DFT results

formula  space group  system  experiment  method  remark  result
MnCoNi2  Pmmm  +1% biaxial strain in the (010) plane  -  MEAM (force field)  -  volume 11.4 Å³ per atom
BaHfSb₂  I4/mmm, tetragonal  -  -  DFT-PBEsol  -  ρ 7.562 g/cm³; mean NN distance 3.116 angstrom; cell parameter a 4.418 angstrom; lattice constant c 25.17 angstrom; average distance from the Hf site to its 4 nearest neighbors 2.906 angstrom
LaRu₂Ge₂  I4/mmm, tetragonal  (110) in-plane biaxial strain of -1%  -  MACE-MPA-0 (machine-learned potential)  without LO-TO splitting  top zone-centre optical mode 260 cm⁻¹
Ba₃Ti₂SnO₉  Cmmm, orthorhombic  (001) in-plane biaxial strain of -1%  -  DFT-PBE  doubtful  hole conductivity effective mass (directional harmonic mean) 1.202 m_e
Cd₇Al  P4/mmm, tetragonal  -  -  PET-OMat-S (machine-learned potential)  -  elastic stiffness coefficient c11 57.69 GPa; elastic stiffness coefficient c12 31.81 GPa; elastic stiffness coefficient c13 32.01 GPa; elastic stiffness coefficient c33 58.96 GPa; elastic stiffness coefficient c44 -5.08 GPa
trigonal Se  -  -  volume 26.10 Å³/atom (diffraction)  revPBE+D3(BJ)  -  volume 23.2 Å³ per atom
anti-K2NiF4-type Ca₄Sb₂O  -  (001) in-plane biaxial strain of -3%  -  PBE+D4  -  calculated energy gap 0.82 eV
WCrO6  Amm2  -  -  TPSS  doubtful: it includes the strain energy of another functional's geometry  formation energy -1.69 eV per atom